Pb2As3O6Cl (Pnma): calculated and measured properties

Volume. Calculations give 17.53 Å³/atom with r²SCAN+rVV10. Measurements give 17.87 Å³/atom (diffraction).